Computed values

Cd7Fe23O40 (P1) / r²SCAN+U / density 5.55 g/cm³ / energy above competing phases 23 meV/atom
GaFe(101) slab (Pnma) / r²SCAN / surface energy 1.19 J/m2
InAgFr2F6 (Fm-3m) / HSEsol / volume 18.6 Å³/atom
Mn2CoZnMgLiO8 (Cmc2_1) / r²SCAN+U / bulk modulus 167 GPa
VNb2O3 (P4/mmm) / r²SCAN+rVV10 / density 6.69 g/cm³ / energy above competing phases 39 meV/atom / cohesive energy 6.74 eV/atom / states at Fermi level 0.44 per eV per atom
Ga3Te2 (P-3m1) / r²SCAN+rVV10 / volume 28.6 Å³/atom
Al3Mn (Pm-3m) / r²SCAN / density 3.81 g/cm³ / energy above competing phases 30 meV/atom / cohesive energy 3.69 eV/atom / states at Fermi level 0.41 per eV per atom [experimental value: Al3Mn (phase not stated): density 3.896 g/cm³ (X-ray)]
Ga4Co3 (R-3m) / r²SCAN / largest atomic moment 0.70 μB / magnetisation 0.00 T / size of the spin polarisation at Fermi level 0.00 % / lead of parallel spins over the best other order -6 meV per magnetic atom
CoCaBH(001) slab (P4/nmm), different surface termination, without spin polarization / r²SCAN / surface energy 1.60 J/m2
MoGaO4 (I4_1/a) / r²SCAN / volume 9.7 Å³/atom
RuScCaSrO6(001) slab (P2_1) / r²SCAN (remark: may be polar) / surface energy 1.30 J/m2
Zr2C (R-3m) / r²SCAN / formation energy -0.72 eV/atom
ThC (P-3m1) / PBEsol / volume 18.3 Å³/atom [experimental value: ThC (Fm-3m): volume 24.46 Å³/atom (diffraction)]
Ga8CrTi15 (P-6m2), double counting: fixed, bands: pbesol, kelvin: 600 / PBEsol+DMFT at 600 K with a fixed double counting / magnetic ions' share of the states at the poorer edge of the gap by DMFT, taken as 0 if there is no gap or a wide band sets it 0.00 %
Ga2Fe3Zr3Si (P-62m) / r²SCAN / largest atomic moment 2.46 μB / magnetisation 0.00 T / size of the spin polarisation at Fermi level 0.00 % / lead of parallel spins over the best other order -5 meV per magnetic atom
BiP4 (Amm2), ISPIN = 1 / r²SCAN+rVV10 / density 4.63 g/cm³ / cohesive energy 3.32 eV/atom / states at Fermi level 0.06 per eV per atom
Na4WO5 (C2/c) / r²SCAN / formation energy -2.10 eV/atom
Ca2BaO3 (P6_3/mmc) / r²SCAN / magnetic moment 0.00 μB/atom
C14 Os2Ce / r²SCAN / calculated band gap 0.00 eV [experimental value: band gap 0 eV (C14 (MgZn2 type), a metal, no gap)]
Ti3Si4 (Cmcm) / r²SCAN / magnetic moment 0.00 μB/atom
GeS (P63mc) / HSE06 / calculated band gap 2.58 eV [experimental value: GeS (phase not stated): band gap 1.65 eV (direct)]
Cu2Sb-type MnAlGe (P4/nmm) / PBEsol / shear modulus 59 GPa / Young's modulus 155 GPa
Cu3Cr3Nb4 (P4/mmm) / r²SCAN (remark: the magnetic order is undecided) / magnetic moment 0.28 μB/atom
kotulskite (PdTe) (P6_3/mmc) / r²SCAN / shear modulus 20 GPa / Young's modulus 56 GPa
MoNb2O6 (P2_1/c) / r²SCAN / largest atomic moment 0.90 μB / magnetisation 0.00 T / lead of parallel spins over the best other order -127 meV per magnetic atom
CuPN2 (I-42d) / derived from r²SCAN and from AFQMC on cohesion (with the RPA's size correction) / cohesive energy by AFQMC per volume 0.47 eV/Å³
Mg2Co (Fm-3m) / r²SCAN / bulk modulus 42 GPa
ZrCa2O4 (P2_1/c) / HSE06 / calculated band gap 5.59 eV
TiMg3ScSb4 (C2) / r²SCAN+rVV10 / density 4.56 g/cm³ / energy above competing phases 56 meV/atom / cohesive energy 3.46 eV/atom / states at Fermi level 0.15 per eV per atom
ReMo3O12 (P1) / r²SCAN+U / volume 13.4 Å³/atom
Be4W3B4 (Immm) / r²SCAN / formation energy -0.10 eV/atom
Fe5Mn (F-43m) / revTPSS / formation energy 0.15 eV/atom